First-principles data

Calculations on orthorhombic lead(II) selenide [Cmcm] (uniaxially strained by +2.4% along [100]) with r2SCAN+rVV10 yield a volume of 28.8 Å³/atom. Measurements on unstrained PbSe (Fm-3m) find a volume of 28.67 Å³/atom (298 K, diffraction). Calculations on BiAlO3 [R3m] with PBE yield a volume of 11.6 Å³/atom. With SevenNet-0 (machine-learned potential), we obtain for tetragonal AlLaCaO₄ [I4mm] (remark: without LO-TO splitting) a highest optical phonon frequency at Γ of 689 cm⁻¹. With r2SCAN, we obtain for ScGa2AlO6 [R3] a formation energy from the elements of -2.79 eV atom⁻¹.